Calculated properties

[LDA] NaBO₂ (Cmc2₁, orthorhombic), +1.5% uniaxial deformation along [010] (remark: doubtful: it relaxed to a cell whose proportions differ from the given one's by over 8%): theoretical Eg (direct) = 4.511 eV
[PBE0-1/3+SOC] HfTi₂Pt₄Sb₄ (I-42m, tetragonal): theoretical Eg (direct) = 2.938 eV
[r²SCAN+SOC] PbTiO3 (P21/m), +3% biaxial strain in the (100) plane: theoretical Eg (direct) = 3.244 eV
[LDA] YGaAl₂N₄ (P-42m, tetragonal): theoretical Eg (direct) = 2.551 eV
[DSH] InAlPAs (R3m, rhombohedral), biaxially strained by -1% in the (0001) plane: theoretical Eg (direct) = 2.170 eV
[HSE06] RbKLi₂Se₂ (P4mm, tetragonal): theoretical Eg (direct) = 3.429 eV
[HSE06] In₃AlP₃Sb (Pmm2, orthorhombic), using the In₃AlAs₃Sb cell parameters: theoretical Eg (direct) = 0.779 eV
[HSE06] Cd3PBrI2 (Pm), -1.5% uniaxial strain along [010]: theoretical Eg (direct) = 2.049 eV
[r²SCAN+D3(BJ)-ATM+SOC] KLuSe2 (P-3m1), +2% biaxial strain in the (10-10) plane, other dimensions held: theoretical Eg (direct) = 2.711 eV
[HSE06] InAlWO6 (P-31c), +3% biaxial strain in the (0001) plane, other dimensions held: theoretical Eg (direct) = 3.987 eV
[RS-DDH] LiIn₂SbTe₂ (I-4m2, tetragonal): theoretical Eg (direct) = 1.087 eV
[r2SCAN] TiSi4C5 (I-4), +3.6% biaxial strain in the (001) plane: theoretical Eg (direct) = 2.403 eV
[r²SCAN+D3(BJ)-ATM] BeCdSe₂ (Cm, monoclinic): theoretical Eg (direct) = 2.027 eV
[DD-PBE0] Cd₂Mg₂S₃Se (Pmm2, orthorhombic): theoretical Eg (direct) = 3.172 eV
[DD-r²SCANH] Mg2Cd3Te5 (R3m), -3% biaxial strain in the (10-10) plane: theoretical Eg (direct) = 2.286 eV [observed: Cd0.6Mg0.4Te (alloy, F-43m): band gap = 2.35 eV (film, 5 K)]
[HISS] tialite (Al₂TiO₅): theoretical Eg (direct) = 5.804 eV
[DD-r²SCANH] CsLaHgBr6 (P312), at 1 GPa: theoretical Eg (direct) = 4.537 eV
[HSE06] Al₄PSb₃ (R3m, rhombohedral): theoretical Eg (direct) = 0.957 eV
[HISS] Cd₃HgSeTe₃ (R3m, rhombohedral): theoretical Eg (direct) = 1.164 eV, hole eff. mass (directional harmonic avg.) = 0.204 m_e, GH = 16.64 GPa, Young's modulus (Voigt–Reuss–Hill average) = 44.53 GPa, elastic modulus C11 = 72.93 GPa, elastic modulus C12 = 34.59 GPa
[HSE06] Cd4SSe3 (Pm), -0.8% biaxial strain in the (001) plane: theoretical Eg (direct) = 1.622 eV, energy difference ΔE with respect to the unstrained lattice = 0.833 meV/atom, direction-averaged in-plane stress σip (positive for tension) = -0.594 GPa
[rVV10] Sn₂TiS₃Se₃ (P3m1, trigonal), under an applied pressure of 2 GPa (remark: doubtful: the gap is so narrow that the bands may be crossed or inverted): theoretical Eg (direct) = 0.322 eV
[evGW0@r²SCAN] Ga3AlAs3P (R3m): theoretical Eg (direct) = 1.923 eV
[rVV10] H₂AlBr₅ (P1, triclinic): theoretical Eg (direct) = 3.711 eV
[MN15-L] Rb₃Al₂GaBi₃H₃ (R3, rhombohedral), +3% uniaxial deformation along [1-100]: theoretical Eg (direct) = 0.505 eV
[HSE06] alpha-V₂O₅, biaxially strained by -1.5% in the (100) plane: theoretical Eg (direct) = 3.675 eV [observed: unstrained V2O5 (Pmmn): smallest direct gap = 2.3 eV (powder, diffuse reflectance)]
[AM05] CdCN₂ (I-42d, tetragonal), biaxially strained by -1.5% in the (100) plane: theoretical Eg (direct) = 2.962 eV
[HSE06+D3(BJ)] 1T-HfSe₂, biaxially strained by -1.2% in the (0001) plane: theoretical Eg (direct) = 2.201 eV [observed: unstrained HfSe2 (1T, P-3m1): smallest direct gap = 2.02 eV (reflectivity)]
[M06-2X] Pb₄S₃Se (Pmmn, orthorhombic): theoretical Eg (direct) = 3.982 eV
[r²SCAN+SOC] LaScTa₂O₈ (C2, monoclinic), biaxially strained by -1% in the (100) plane: theoretical Eg (direct) = 4.268 eV
[DD-r²SCANH] LiAg3TiSe4 (P-43m): theoretical Eg (direct) = 2.822 eV
[HSE06] Mg₂SeTe (P-4m2, tetragonal): theoretical Eg (direct) = 2.814 eV
[HSE06] Cd2Hg3Te5 (I-4m2): theoretical Eg (direct) = 0.469 eV